First-principles data

With PET-MAD-S 1.6 (machine-learned potential), we obtain for ZnMgS2 (P3m1, No. 156) (uniaxially strained by +2% along [1-100]) a strain energy of 1.767 meV per atom and a σ (uniaxial, tension positive) of 1.396 GPa.

Calculations on InZnLaCa (F-43m, No. 216) with MACE-MPA-0 (machine-learned potential) yield a lowest ω_opt(Γ) (< 0 if imaginary) of 70.99 cm^-1.

Calculations on Mg4ZnCd3In4 (P-43m) with vdW-DF-cx (remark: doubtful: it includes the strain energy of another functional's geometry) yield a mixing energy relative to MgZnIn and MgCdIn in the F-43m structure of -0.260 meV per atom.

With HSE, we obtain for TiHfMg2N4 (P2/m, No. 10) (uniaxial [001] strain of +1.5%, laterally clamped) a theoretical min. direct gap of 1.651 eV, a strain energy of 3.357 meV per atom and a σ (uniaxial, tension positive) of 7.251 GPa.

Calculations on Zr3GeO8 (I-42m) (-1% biaxial strain in the (110) plane) with GGA-PBEsol yield a theoretical min. direct gap of 4.176 eV.

With rev-vdW-DF2, we obtain for Au2ScYGe2 (P3m1, No. 156) (biaxial ε_∥ = +0.8%, (0001) plane) (remark: doubtful: the average over energy may be far from the value at the Fermi level itself, and can even change the other way) a density of electronic states g(E) within roughly 0.2 eV on either side of the Fermi level of 0.267 states/eV per atom.

With vdW-DF3-opt1, we obtain for K3Rb2CsTeS2Se3 (P1, No. 1) a reciprocal of the direction-averaged inverse hole effective mass of 2.264 m0.

Calculations on InSiO3 (P-31m) with GGA-PBEsol yield an elastic stiffness constant C33 of 171.2 GPa, an elastic stiffness constant C44 of 40.67 GPa, a maximum zone-centre vibrational frequency of the computational cell of 849.3 cm^-1, a Poisson's ratio ν_H in the Hill approximation of 0.308, a longitudinal wave velocity of the polycrystalline aggregate of 6.500 km/s and a polycrystalline transverse sound velocity of 3.421 km/s.

With r²SCAN, we obtain for Ag4CaP2 (Cmmm, No. 65) ((001) biaxial strain, ε_∥ = +1.6%, ε_⊥ = 0) (remark: without LO-TO splitting) a maximum zone-center phonon frequency (no LO-TO splitting) of 369 cm^-1.

With GGA-PBEsol, we obtain for Ba2SSe (R-3m) (-1.6% uniaxial strain along [0001]) a theoretical bandgap energy of 1.84 eV.

Calculations on AlGaSb2 (I-42d, No. 122) with mBEEF yield a reciprocal of the direction-averaged inverse hole effective mass of 0.138 m0 and an energy difference ΔE with respect to the P-4m2 phase of -1.96 meV per atom.

With HSE, we obtain for Sn4GeSi3 (Pmm2, No. 25) a theoretical bandgap energy of 0.28 eV.

With HSE, we obtain for LaRu2Al2B (P4/mmm) a density of electronic states g(E) within roughly 0.2 eV on either side of the Fermi level of 0.281 states/eV per atom.

With MACE-MPA-0 (machine-learned potential), we obtain for AlPtSr2 (R3m, No. 160) a polycrystalline shear modulus in the Voigt-Reuss-Hill approximation of 9.25 GPa, a VRH Young's modulus of 24.55 GPa, an elastic stiffness constant C11 of 46.78 GPa, an elastic stiffness constant C12 of 27.25 GPa, an elastic stiffness constant C13 of 11.91 GPa and an elastic stiffness constant C33 of 29.51 GPa.

With HSE, we obtain for PbBr2 (Pnma, No. 62) (using the PbCl2 cell parameters) a theoretical bandgap energy of 3.83 eV.

Calculations on Ta2Zr3VN6 (P-6m2) with LAK yield a density of electronic states g(E) within roughly 0.4 eV on either side of the Fermi level of 0.419 states/eV per atom.

Calculations on epsilon-Fe2N-type V2C with SOGGA11 yield an atomic volume of 11.4 Å³/atom. In experiments on V2C (Pbcn), the volume is 10.99 Å³/atom (diffraction).

Calculations on Hf2PdN (R-3m) with PET-OMat-S (machine-learned potential) (remark: without LO-TO splitting) yield a maximum zone-center phonon frequency (no LO-TO splitting) of 504 cm^-1.

With PBEsol+DMFT, we obtain for MoW2Nb2C5 (P3m1, No. 156) a highest long-lived on-site d-electron moment in the paramagnetic (PM) phase of 0.096 Bohr magnetons, a largest instantaneous d-electron local moment of 1.707 Bohr magnetons and a mass enhancement m*/m of 1.054.

Calculations on W2TaB2 (P4/mbm) with GGA-PBEsol yield an elastic stiffness constant C33 of 554.2 GPa, an elastic stiffness constant C44 of 212.1 GPa, a Poisson's ratio ν_H in the Hill approximation of 0.254, a longitudinal wave velocity of the polycrystalline aggregate of 5.968 km/s, a polycrystalline transverse sound velocity of 3.425 km/s and a Debye temperature from elastic constants of 499.1 K.

With rSCAN, we obtain for Pt6Mg2B (Fm-3m, No. 225) a density of electronic states g(E) within roughly 0.2 eV on either side of the Fermi level of 0.530 states/eV per atom.

Calculations on CoAg4Sn (C2/m) with GGA-PBEsol yield a heat of formation of 0.17 eV per atom.

With HLE17, we obtain for MoCs2F5 (P4/mmm, No. 123) (biaxial ε_∥ = +0.75%, (001) plane) (remark: not the ground state) a largest local magnetic moment (spin contribution) of 2.664 Bohr magnetons.

With r²SCAN, we obtain for Hf2GaC (R-3m) (on the lattice of Ti2GaC) a resistivity ρ at 300 K of 13.4 μΩ·cm.